Q: What does PBE give for a freestanding sheet of ordered InTe0.25Se0.25S0.5?
A: The wavenumber of the lowest-lying optical phonon at the Brillouin zone centre (negative if imaginary) is 37.00 cm⁻¹.

Q: What does PET-OMat-S (machine-learned potential) give for PdP2 (palladium diphosphide) (C2/c, #15)?
A: The wavenumber of the lowest-lying optical phonon at the Brillouin zone centre (negative if imaginary) is 123.5 cm⁻¹.

Task: estimate the PET-OMAD-S (machine-learned potential) result for ordered Ta0.5Nb0.5As0.25P0.75 (C2, #5).
Answer: wavenumber of the lowest-lying optical phonon at the Brillouin zone centre (negative if imaginary) 105.2 cm⁻¹

When unstrained BaTiO3 (P4mm) is measured, the refractive index is 2.365 (at 546 nm) and the size of the birefringence is 0.07 (single crystal). When unstrained BaTiO3 (tetragonal perovskite, P4mm) is measured, the electronic permittivity is 5.3 (single crystal, ellipsometry).
Task: estimate the PBE result for tetragonal barium titanate (uniaxial [001] strain of +0.5%).
Answer: wavenumber of the lowest-lying optical phonon at the Brillouin zone centre (negative if imaginary) -117.0 cm⁻¹, direction-averaged optical dielectric constant 5.867, static refractive index n(0) averaged over directions 2.422 and refractive index difference ne − no -0.211

Q: What does PBE give for Mg4HfSiO8 (C2/m)?
A: The wavenumber of the lowest-lying optical phonon at the Brillouin zone centre (negative if imaginary) is 105.2 cm⁻¹, the direction-averaged optical dielectric constant is 3.359 and the static refractive index n(0) averaged over directions is 1.833.

Task: estimate the PBEsol result for LiInO2 (lithium indium oxide) (P6_3/mmc, #194).
Answer: wavenumber of the lowest-lying optical phonon at the Brillouin zone centre (negative if imaginary) -125.6 cm⁻¹

Q: What does GFN1-xTB (tight binding) give for SnSi2Ge3 (Imm2, #44) (uniaxial [010] strain of -3%)?
A: The wavenumber of the lowest-lying optical phonon at the Brillouin zone centre (negative if imaginary) is 48.85 cm⁻¹.

Q: What does PET-OMAD-S (machine-learned potential) give for Sn4Li2HfCa (P4/mmm, #123)?
A: The wavenumber of the lowest-lying optical phonon at the Brillouin zone centre (negative if imaginary) is 56.58 cm⁻¹.

Q: What does r2SCAN give for GeSiO4 (Cmmm) (+3.38% shear strain between [001] and [100])?
A: The wavenumber of the lowest-lying optical phonon at the Brillouin zone centre (negative if imaginary) is 193.7 cm⁻¹.

Task: estimate the PBEsol result for YSc2N3 (I4/mmm, #139) (cell parameters taken from Sc2InN3).
Answer: wavenumber of the lowest-lying optical phonon at the Brillouin zone centre (negative if imaginary) -94.70 cm⁻¹

Q: What does PET-MAD-S 1.6 (machine-learned potential) give for In2AgLi (F-43m, #216)?
A: The wavenumber of the lowest-lying optical phonon at the Brillouin zone centre (negative if imaginary) is 59.75 cm⁻¹.

Q: What does GFN1-xTB (tight binding) give for a freestanding sheet of BN (boron nitride) (biaxial strain ε∥ = +2.4%)?
A: The wavenumber of the lowest-lying optical phonon at the Brillouin zone centre (negative if imaginary) is 712.0 cm⁻¹.

Q: What does PBEsol give for rock-salt ScN (Fm-3m) (+2.4% biaxial strain in the (001) plane)?
A: The wavenumber of the lowest-lying optical phonon at the Brillouin zone centre (negative if imaginary) is 222.0 cm⁻¹.

Task: estimate the PBEsol result for Sr4SeS3 (Pm-3m).
Answer: wavenumber of the lowest-lying optical phonon at the Brillouin zone centre (negative if imaginary) 75.09 cm⁻¹, direction-averaged optical dielectric constant 5.004, static refractive index n(0) averaged over directions 2.237 and refractive index difference ne − no 0.000

Task: estimate the PBEsol result for MgGeN2 (magnesium germanium nitride) (P3m1, #156) (uniaxial [0001] strain of +1.5%).
Answer: wavenumber of the lowest-lying optical phonon at the Brillouin zone centre (negative if imaginary) 153.6 cm⁻¹

Task: estimate the PBE+D3(BJ) result for ordered Hf0.75Ti0.25S2 (P2/m, #10).
Answer: wavenumber of the lowest-lying optical phonon at the Brillouin zone centre (negative if imaginary) 31.61 cm⁻¹

Task: estimate the PET-OMat-S (machine-learned potential) result for CuBa2Se3 (P-6, #174).
Answer: wavenumber of the lowest-lying optical phonon at the Brillouin zone centre (negative if imaginary) 16.24 cm⁻¹

Q: What does PET-OMat-S (machine-learned potential) give for WTeMoO9 (P2/m, #10)?
A: The wavenumber of the lowest-lying optical phonon at the Brillouin zone centre (negative if imaginary) is -335.4 cm⁻¹.

Task: estimate the PET-MAD-S 1.6 (machine-learned potential) result for LaPt2GePb (Pmm2).
Answer: wavenumber of the lowest-lying optical phonon at the Brillouin zone centre (negative if imaginary) -51.28 cm⁻¹

Q: What does r2SCAN give for zinc-blende copper(I) bromide (under biaxial strain of +2% in the (111) plane)?
A: The wavenumber of the lowest-lying optical phonon at the Brillouin zone centre (negative if imaginary) is 122.4 cm⁻¹.

Q: What does MACE-MPA-0 (machine-learned potential) give for Al2Ir (P4/mmm, #123) (+1.5% [110] uniaxial strain, lateral dimensions fixed)?
A: The wavenumber of the lowest-lying optical phonon at the Brillouin zone centre (negative if imaginary) is 150.9 cm⁻¹.

Task: estimate the PET-MAD-S 1.6+D3(BJ) (machine-learned potential) result for PbSi2C3 (Imm2, #44) (+2.4% [010] uniaxial strain, lateral dimensions fixed).
Answer: wavenumber of the lowest-lying optical phonon at the Brillouin zone centre (negative if imaginary) 154.8 cm⁻¹

Q: What does MACE-MPA-0+D3(BJ) (machine-learned potential) give for PbSiAs2 (R3m, #160) (under biaxial strain of -1.5% in the (0001) plane)?
A: The wavenumber of the lowest-lying optical phonon at the Brillouin zone centre (negative if imaginary) is -30.33 cm⁻¹.

Task: estimate the SevenNet-0 (machine-learned potential) result for ordered Mg0.25Hg0.75S0.5Se0.5 (Amm2, #38).
Answer: wavenumber of the lowest-lying optical phonon at the Brillouin zone centre (negative if imaginary) 19.91 cm⁻¹